Computed values

PET-MAD-S 1.6+D3(BJ) (machine-learned potential) predicts that SnZrS2Se2 (P3m1) (+2% [1-100] uniaxial strain) has a V/N of 24.5 A^3/atom.
GFN1-xTB (tight binding) gives MoWS3Se (Cm) (ε_biax = +1.5% in the (100) plane) a V/N of 18.0 A^3/atom.
DFT (LDA) predicts that MnRuY2O6 (Fm-3m) has a V/N of 10.7 A^3/atom.
DFT-PBE predicts that Ti3Hf2N5 (I4/mmm) (+2.4% [001] uniaxial strain) has a V/N of 10.7 A^3/atom.
DFT (r2SCAN) gives PdFe2Ru (P4/mmm) (remark: doubtful) a V/N of 13.6 A^3/atom.
DFT-PBE predicts that CoRhLu2C2 (Pmmm) has a V/N of 15.0 A^3/atom.
DFT (LDA) predicts that LiBiZr2O6 (C2/m) has a V/N of 13.4 A^3/atom.
vdW-DF-cx predicts that PtTe (R-3m) has a V/N of 23.0 A^3/atom. Experimentally, PtTe (R-3m) has a volume of 22.65 Å³/atom (diffraction).
PET-MAD-S 1.6 (machine-learned potential) predicts that AlGa2AsSb2 (Imm2) (ε_biax = -2% in the (001) plane) has a V/N of 26.3 A^3/atom.
MACE-MPA-0 (machine-learned potential) predicts that Ni7Fe3Mn2 (Fmmm) (ε_biax = +1% in the (001) plane) has a V/N of 11.6 A^3/atom.
PW91 gives SrBa2O3 (P-3m1) (under 1 GPa) a V/N of 20.1 A^3/atom.
rev-vdW-DF2 predicts that alpha-AgF2 (ε_biax = +2% in the (001) plane) has a V/N of 14.3 A^3/atom. Measurements on unstrained AgF2 (Pbca) find a volume of 13.80 Å³/atom (diffraction).
PET-OMAD-S (machine-learned potential) predicts that Ga3PAs2 (Pmm2) has a V/N of 21.8 A^3/atom.
DFT-PBE gives C15 Ni2La (Fd-3m) (ε_biax = -3% in the (001) plane) a V/N of 16.3 A^3/atom. Measurements on unstrained Ni2La (Fd-3m) find a volume of 15.86 Å³/atom (diffraction).
DFT-PBEsol predicts that VTiO4 (Pnc2) (-2% [001] uniaxial strain) has a V/N of 9.8 A^3/atom.
DFT-PBE predicts that CuPt-ordered AlGaAs2 (R3m) has a V/N of 23.7 A^3/atom.